GGA-PBE predicts that cubic SrNbO<sub>3</sub> (-1.5% [110] uniaxial strain) (remark: without LO-TO splitting) has an ω<sub>max</sub>(Γ) of 597 cm⁻¹.
r2SCAN+D4 predicts that 3C-gallium phosphide has a mean atomic volume of 20.0 A^3/atom. Measurements on GaP (F-43m) find a volume of 20.24 Å³/atom (diffraction).
GGA-PBEsol gives BaSrHf2O6 (space group P4/mmm) (+0.8% uniaxial strain along [100]) a mean atomic volume of 14.1 A^3/atom.
GGA-PBEsol predicts that willemite-II silicon nitride has a computed E<sub>gap</sub> of 3.91 eV. As measured, Si3N4 (amorphous) has a band gap of 5.0 eV (approximate value).